First-principles data

r2SCAN meta-GGA predicts that the (11-20) surface of Sc4Ag2CuAl (space group R-3m) (9.5 Å film) has a work function of 3.68 eV.

MACE-MPA-0 (machine-learned potential) gives Cu2ZnSnSe4 (space group Fmm2) a volume per atom of 23.9 Å3/atom. In experiments on Cu2ZnSnSe4 (I-42m), the volume is 22.93 Å³/atom (diffraction).

DFT (PBEsol) gives a neutral missing Hf atom (V_Hf) in HfPt6Cu (space group P4/mmm) (32-atom cell) an average DOS within approximately ±0.4 eV of the Fermi level of 0.857 states/eV per atom.

r2SCAN+rVV10 gives Bi substituting for Mg in MgCN2 (space group R-3m) (1 in 8) a substitutional energy of 6.86 eV.

r2SCAN meta-GGA predicts that Cu substituting for Al (Cu_Al) (next to 4 Al and 8 Ni) in Ni5Al3 (space group Cmmm) (1 in 12) has an average DOS within approximately ±0.4 eV of the Fermi level of 0.391 states/eV per atom.

r2SCAN meta-GGA predicts that N substituting for O (N_O) (site 2 of 8) in HfTi2VO8 (space group Cm) (1 in 32) has a net spin magnetisation per cell of 3 μ_B and a maximum spin magnetic moment on a single atom of 0.776 μ_B.

SG4 gives a sheet of W2MoS4Te2 (space group Cm) (2 layers) (remark: doubtful) an IP of 3.70 eV.

r2SCAN meta-GGA gives Mn substituting for Pt (Mn_Pt) (site 2 of 2) in CoPt3Ni4 (space group P4/mmm) (16.7% Mn) an average DOS within approximately ±0.4 eV of the Fermi level of 0.936 states/eV per atom, a spin polarisation near the Fermi level of -59.62 %, a net spin magnetisation per cell of 15.81 μ_B and a maximum spin magnetic moment on a single atom of 3.915 μ_B.

r2SCAN meta-GGA gives the (010) surface of K2Cd3SnP4 (space group Cm) (6.4 Å film) a γ_surf of 0.55 J m⁻².

MS1 gives L12 MnPt3 (space group Pm-3m) an average DOS within approximately ±0.4 eV of the Fermi level of 0.709 states/eV per atom, a spin polarisation near the Fermi level of 21.50 % and a maximum spin magnetic moment on a single atom of 3.990 μ_B. Experiment gives it an ordered moment of 3.6 μB (for Mn, 77 K, neutron diffraction with magnetization).

DFT (PBEsol) predicts that wolframite indium niobate has a volume per atom of 12.1 Å3/atom. When it is measured, the volume is 11.96 Å³/atom (diffraction).

DFT-LDA predicts that the (10-10) face of HfPdIn (space group P-62m) (6.6 Å film) (remark: doubtful: it includes the strain energy of another functional's geometry) has a γ_surf of 2.13 J m⁻².

DFT-LDA gives As substituting for In in Ti2InN (space group P63/mmc) (25% As) an average DOS within approximately ±0.4 eV of the Fermi level of 0.539 states/eV per atom.

HSE06 hybrid DFT gives Ti4AuC2Sb (space group P-6m2) a calculated bandgap of 0.00 eV.

PET-MAD-S 1.6 (machine-learned potential) gives the (100) face of Zr2PdH2 (space group I4/mmm) (7.9 Å film) a γ_surf of 1.78 J m⁻².

optB86b-vdW gives a neutral In-on-Hf antisite defect (In_Hf) in MgIn2HfO6 (space group R3) (40-atom cell) a net spin magnetisation per cell of 0.992 μ_B and a maximum spin magnetic moment on a single atom of 0.100 μ_B.